{"formula": "Cu2ScN2I", "sg": "P-6m2", "xc": "PET-MAD-S 1.6 (machine-learned potential)", "bulk modulus B [GPa]": 112}
{"formula": "SnSiO4", "sg": "C2221", "xc": "SevenNet-l3i5+D3(BJ) (machine-learned potential)", "bulk modulus B [GPa]": 15}
{"formula": "Pt3NiY4Sb4", "sg": "P-43m", "xc": "SevenNet-l3i5 (machine-learned potential)", "bulk modulus B [GPa]": 96}
{"formula": "AuCu3-type lanthanum tristannide", "xc": "DFT-PBE", "bulk modulus B [GPa]": 54, "measured": "bulk modulus 51.5 GPa (295 K, from elastic constants of the neutron phonon dispersion)"}
{"formula": "LiMgZnMn3O8", "sg": "R3m", "xc": "MACE-MPA-0 (machine-learned potential)", "bulk modulus B [GPa]": 144}
{"formula": "Al2CuCo", "sg": "Pmn21", "xc": "PET-OMat-S (machine-learned potential)", "bulk modulus B [GPa]": 138}
{"formula": "MoHfC", "sg": "P3m1", "xc": "DFT-PBE", "bulk modulus B [GPa]": 210}
{"formula": "Y2ScAlO6", "sg": "R3", "xc": "MACE-MPA-0 (machine-learned potential)", "bulk modulus B [GPa]": 163}
{"formula": "L12 Au3Ag", "sg": "Pm-3m", "xc": "MACE-MPA-0 (machine-learned potential)", "bulk modulus B [GPa]": 118}
{"formula": "InGaS3", "sg": "R32", "xc": "SevenNet-l3i5 (machine-learned potential)", "bulk modulus B [GPa]": 77}
{"formula": "Ti6CN5", "sg": "Cmmm", "xc": "SevenNet-0 (machine-learned potential)", "bulk modulus B [GPa]": 277}
{"formula": "Ta2AsP", "sg": "Pc", "xc": "DFT-PBE", "bulk modulus B [GPa]": 190}
{"formula": "AlGaInAs3", "sg": "Imm2", "xc": "PET-OMAD-S (machine-learned potential)", "bulk modulus B [GPa]": 61}
{"formula": "ZrHfN2", "sg": "P-6m2", "xc": "MACE-MPA-0 (machine-learned potential)", "bulk modulus B [GPa]": 249}
{"formula": "Cd2NF", "sg": "R-3m", "xc": "AM05", "bulk modulus B [GPa]": 97}
{"formula": "Ta3W2Cr3N4", "sg": "P4mm", "xc": "PET-OMat-S (machine-learned potential)", "bulk modulus B [GPa]": 309}
{"formula": "Bi2Sb2SeTe5", "sg": "Pm", "xc": "PET-OMat-S+D3(BJ) (machine-learned potential)", "bulk modulus B [GPa]": 37}
{"formula": "Zn4HgSe3Te2", "sg": "R3m", "xc": "Stillinger-Weber (force field)", "bulk modulus B [GPa]": 68}
{"formula": "In2Ag2Se3S", "sg": "C2", "xc": "SevenNet-0 (machine-learned potential)", "bulk modulus B [GPa]": 44}
{"formula": "Si4Sn3Ge", "sg": "Fmm2", "xc": "DFT-PBE", "bulk modulus B [GPa]": 58}
{"formula": "Al8NiCuMo2", "sg": "P4/mmm", "xc": "DFT-PBEsol", "bulk modulus B [GPa]": 114}
{"formula": "Al2Ga3P3As2", "sg": "Cm", "xc": "GFN1-xTB (tight binding)", "bulk modulus B [GPa]": 64}
{"formula": "TaW3Mo", "sg": "Fmm2", "xc": "DFT-PBEsol", "bulk modulus B [GPa]": 289}
{"formula": "Pb3S2Se", "sg": "I4/mmm", "xc": "PET-OMAD-S (machine-learned potential)", "bulk modulus B [GPa]": 51}